Benchmark for Rb2Bi2(SeO3)3F2 (Cm)

Volume. Calculations give 16.41 Å³/atom with r2SCAN+rVV10 and 16.86 Å³/atom with r2SCAN. In the lab it is 16.72 Å³/atom (293 K, diffraction).